Calculated properties

Compound & Space group & Case & Method & Remark & Result & experiment \\
\hline
Cu2 Mn4 N1 Pd2 & #139 & - & DFT (r2SCAN) & - & shear modulus 64 GPa; Young's modulus 167 GPa & - \\
Mg1 O6 Os2(01-15) surface & #146 & - & DFT (r2SCAN) & may be polar & surface energy 1.35 J/m² & - \\
Ba1 Sn2 & #164 & - & DFT-PBEsol & - & density 6.04 g/cm³; energy above competing phases 1 meV/atom; states at Fermi level 0.09 per eV per atom & - \\
Ga2AlSbTe6 & P1 & - & r2SCAN+rVV10 & - & formation energy -0.34 eV per atom & - \\
In2Cr2O7 & Cc & (110) surface & DFT (r2SCAN) & may be polar & surface energy 1.01 J/m² & - \\
B1 Co1 Nb1 & #62 & - & DFT (r2SCAN) & - & volume 10.8 Å³ per atom & - \\
Ba1 Fe8 Ni2 O19 Te2 & #146 & - & r2SCAN+U+rVV10 & - & net magnetic moment 0.00 μB per atom & - \\
Sc2Mg3Co3 & P-3m1 & - & DFT (r2SCAN) & - & volume 17.5 Å³ per atom & - \\
SrTi3Au5 & Cmcm & - & DFT (r2SCAN) & - & volume 19.5 Å³ per atom & - \\
O6 Si5 & #115 & - & r2SCAN+U & - & volume 19.1 Å³ per atom & - \\
MnSnO3 & R3c & (0001) surface & DFT (r2SCAN) & - & surface energy 0.79 J/m² & - \\
O1 Ti1 & #221 & - & r2SCAN+U & - & volume 11.4 Å³ per atom & O1 Ti1 (Fm-3m): volume = 9.11 Å³/atom (diffraction) \\
As3 Sc1 Se6 & #146 & - & r2SCAN+rVV10 & - & volume 29.3 Å³ per atom & - \\
N3 Ni1 Ti2 & #12 & double counting: fixed, bands: pbesol, kelvin: 600 & PBEsol+DMFT at 600 K with a fixed double counting, paramagnetic & - & paramagnet's gap by DMFT 0.0 eV; mass enhancement by DMFT 4.87; electronic heat capacity coefficient γ by DMFT, per formula unit 58.9 mJ/(mol K²); paramagnet's largest lasting local moment along one axis by DMFT 0.79 μB; largest instantaneous local moment along one axis by DMFT 1.35 μB & - \\
HfZnP & P4/nmm & - & r2SCAN+rVV10 & - & net magnetic moment 0.00 μB per atom & - \\
B1 Ni1 Sb2 & #139 & - & r2SCAN+rVV10 & - & volume 18.5 Å³ per atom & - \\
Sn2SiTe6 & P-1 & - & r2SCAN+rVV10 & - & net magnetic moment 0.00 μB per atom & - \\
Rh4 Sb1 Te3 & #6 & - & DFT (r2SCAN) & - & density 9.23 g/cm³; energy above competing phases 64 meV/atom; cohesive energy 4.25 eV/atom; states at Fermi level 0.41 per eV per atom & - \\
Fe3 Sn4 V3 & #164 & - & DFT (r2SCAN) & - & density 7.71 g/cm³; energy above competing phases 118 meV/atom; cohesive energy 4.08 eV/atom; states at Fermi level 0.42 per eV per atom & - \\
PbF2 & Fm-3m & - & DFT (r2SCAN) & - & volume 17.3 Å³ per atom & volume = 17.38 Å³/atom (diffraction) \\
LaW2N3 & P2/m & - & DFT (r2SCAN) & - & density 10.92 g/cm³; energy above competing phases 251 meV/atom; cohesive energy 6.47 eV/atom; states at Fermi level 0.23 per eV per atom & - \\
Fe3(PO4)(OH)6·3H2O & #36 & - & r2SCAN+U+rVV10 & - & calculated least direct gap 2.60 eV & - \\
Tb4Fe2Ni2C4H & P42/mmc & - & DFT (r2SCAN) & - & density 8.13 g/cm³; energy above competing phases 69 meV/atom; states at Fermi level 0.25 per eV per atom & - \\
beta-Nb2C & - & - & r2SCAN+DMFT at 600 K with a fixed double counting & - & magnetic ions' share of the states at the poorer edge of the gap by DMFT, taken as 0 if there is no gap or a wide band sets it 0.00 % & - \\
O6 Sc3 Zr1(100) surface & #11 & - & DFT (r2SCAN) & - & surface energy 1.54 J/m² & - \\
Ge1 Hf2 O2 & #139 & - & DFT (r2SCAN) & - & net magnetic moment 0.06 μB per atom & - \\
Co4 Ge1 Nb5 & #1 & - & DFT (r2SCAN) & - & volume 14.7 Å³ per atom & - \\
Mo1 N6 Zr3 & #12 & - & DFT (r2SCAN) & - & formation energy -1.09 eV per atom & - \\
Te2 V1 & #205 & - & r2SCAN+rVV10 & - & density 6.60 g/cm³; cohesive energy 3.86 eV/atom & - \\
Fe12Pd4N3 & P4/mmm & - & DFT (r2SCAN) & - & largest atomic moment 3.06 μB; magnetisation 1.86 T; size of the spin polarisation at Fermi level 72 %; lead of parallel spins over the best other order 41 meV per magnetic atom & - \\
O4 Sc3 & #139 & - & DFT (r2SCAN) & - & net magnetic moment 0.00 μB per atom & - \\
NiSc2SbO6 & I212121 & - & r2SCAN+U+rVV10 & - & formation energy -2.60 eV per atom & - \\